brucite (Mg(OH)₂) was studied in r²SCANh, where its average volume per atom equals 8.0 Å^3/atom. Measurements on it find a volume of 8.15 Å³/atom (diffraction).
Within DFT-PBEsol, type-I clathrate Ba₄Au₃Ge₂₀ is found to have an average volume per atom of 23.2 Å^3/atom. In experiments on it, the volume is 23.32 Å³/atom (diffraction).
3R-LaCuO₂ was studied in HSEsol (remark: the highest polar mode's), where its TO(Γ) frequency equals 634 cm⁻¹.
monoclinic Cu₂GeS₃ was studied in rev-vdW-DF2, where its isotropic shear modulus equals 32.5 GPa, its polycrystalline Young's modulus E equals 85.4 GPa, its ν (polycrystalline) equals 0.312, its elastic tensor component C11 equals 132 GPa, its elastic tensor component C12 equals 52.8 GPa and its elastic tensor component C13 equals 45.4 GPa.
Cu₂ZnSnSe₄ [I-42m] was studied in vdW-DF2, where its unit cell dimension a equals 5.956 Å and its c equals 11.913 Å. Experiment gives it a = 5.684, c = 11.353 Å (stannite, XRD).
CsLu₇Se₁₁ [Cmce] was studied in revPBE, where its average volume per atom equals 30.0 Å^3/atom. Experimentally, CsLu7Se11 (Cmce) has a volume of 28.19 Å³/atom (293 K, diffraction).
Within HSE06+D3, body-centered cubic Ta is found to have an isotropic shear modulus of 81.0 GPa, a polycrystalline Young's modulus E of 217 GPa, a ν (polycrystalline) of 0.337, an elastic tensor component C11 of 308 GPa, an elastic tensor component C12 of 178 GPa and an elastic tensor component C13 of 178 GPa. In the lab, it shows a shear modulus of 69.2 GPa (bcc), a Young's modulus of 185 GPa (annealed), a Poisson's ratio of 0.342 (bcc, 298 K), a C11 of 267 GPa (single crystal, 300 K) and a C12 of 154.46 GPa (cubic, single crystal, 298 K).
Within B3LYP, CrF₃ [R-3c] is found to have a calculated minimum direct band gap of 5.16 eV.
Within DFT-PBE, Ba5Ta4O15 [P-3m1] is found to have an average volume per atom of 14.7 Å^3/atom. Experiment gives it a volume of 14.29 Å³/atom (298 K, diffraction).
Mn₃Sn [P6₃/mmc] was studied in PBE0 (remark: in its own antiferromagnetic order), where its net magnetization equals 0.00 Bohr magnetons per atom.
face-centered cubic Pb (structure relaxed at the r²SCAN level) was studied in RPA, where its bulk modulus B0 equals 52 GPa. In experiments on it, the bulk modulus is 42 GPa (adiabatic).
Within rVV10, Ba₂YGaTe₅ [Cmc2₁] is found to have a unit cell dimension a of 4.530 Å, a b of 20.378 Å and a c of 14.226 Å. As measured, it has a = 4.441, b = 20.035, c = 14.053 Å (153 K, diffraction, on the paper's own axes).
InPS4 [I-4] was studied in r²SCAN+rVV10, where its average volume per atom equals 24.0 Å^3/atom. In the lab, it shows a volume of 23.87 Å³/atom (diffraction).
Within BLYP, rock-salt BaS [Fm-3m] is found to have a high-frequency dielectric constant ε∞ of 4.52. Measurements on it find an electronic permittivity of 4.64 (rock-salt).
monazite NdPO₄ was studied in r²SCAN0, where its static relative permittivity equals 10.1. Experiment gives NdPO4 (P21/c) a static permittivity of 10.3 (ceramic, microwave frequency).
BaV₂O₅(SeO₃) [Pnma] was studied in r²SCAN0, where its average volume per atom equals 14.0 Å^3/atom. Measurements on it find a volume of 14.02 Å³/atom (296 K, diffraction).